Computed values

When orthorhombic Nb-Mn-Ni-Pt compound NbMnNiPt (Pmmm) is calculated with DFT (r2SCAN), the saturation magnetisation μ_0M_s is 0.40 T and the spin polarisation at the Fermi level is -88 %.

When orthorhombic Sc-Cu-Sn compound Sc₆Cu₂Sn (Immm) is calculated with DFT (r2SCAN), the saturation magnetisation μ_0M_s is 0.020 T and the spin polarisation at the Fermi level is -6 %.

We ran DFT (r2SCAN) on BaSr2CaPd (P4/mmm) and found that its saturation magnetisation μ_0M_s is 0.025 T and its spin polarisation at the Fermi level is -44 %.

We ran DFT (r2SCAN) on tetragonal Ti-Mo-Ni compound Ti₂MoNi₉ (P4/mmm) and found that its saturation magnetisation μ_0M_s is 0.18 T and its spin polarisation at the Fermi level is 75 %.

When LiCePa2Se4 (P2/m) is calculated with DFT (r2SCAN), the saturation magnetisation μ_0M_s is 0.16 T and the spin polarisation at the Fermi level is 7 %.

We ran DFT (r2SCAN) on rhombohedral Pa-Pu-Zn compound PaPu₂Zn₆ (R3̄m) and found that its saturation magnetisation μ_0M_s is 0.87 T and its spin polarisation at the Fermi level is 9 %.

When monoclinic NaNb₁₀O₁₈ (sodium niobium oxide) (P2₁/c) is calculated with DFT (r2SCAN), the saturation magnetisation μ_0M_s is 0.033 T.

When monoclinic Zr-Cu-Zn compound Zr₂CuZn₂ (C2/m) is calculated with DFT (r2SCAN), the saturation magnetisation μ_0M_s is 0.072 T and the spin polarisation at the Fermi level is -13 %.

When orthorhombic Rh-Pt compound Rh₃Pt₅ (Cmmm) is calculated with DFT (r2SCAN), the saturation magnetisation μ_0M_s is 0.36 T and the spin polarisation at the Fermi level is 20 %.

When tetragonal AgCs₂F₄ is calculated with DFT (r2SCAN), the saturation magnetisation μ_0M_s is 0.080 T and the spin polarisation at the Fermi level is -96 %. As measured, AgCs2F4 (K2NiF4-type layered perovskite, Cmce) has a saturation moment per atom of 0.1143 μB (powder, 5 K, field-magnetization scan).

We ran r²SCAN+U on Fr2KMoF6 (Fm-3m) and found that its saturation magnetisation μ_0M_s is 0.17 T.

When cubic Sn₂Ba₆NS (Fm3̄m) is calculated with r²SCAN+rVV10, the saturation magnetisation μ_0M_s is 0.007 T and the spin polarisation at the Fermi level is -25 %.

We ran r²SCAN+rVV10 on C10H8AgCuN5O8 (P-1) and found that its saturation magnetisation μ_0M_s is 0.035 T.

When orthorhombic Cu₂MnTe₄ (copper manganese telluride) (Imma) is calculated with DFT (r2SCAN), the saturation magnetisation μ_0M_s is 0.22 T and the spin polarisation at the Fermi level is 13 %.

When orthorhombic Zr-Ti-Co compound ZrTi₅Co₆ (Cmmm) is calculated with DFT (r2SCAN), the saturation magnetisation μ_0M_s is 0.38 T and the spin polarisation at the Fermi level is 61 %.

We ran DFT (r2SCAN) on tetragonal Na₂ThPuF₈ (sodium thorium plutonium fluoride) (I4̄m2) and found that its saturation magnetisation μ_0M_s is 0.39 T and its spin polarisation at the Fermi level is 96 %.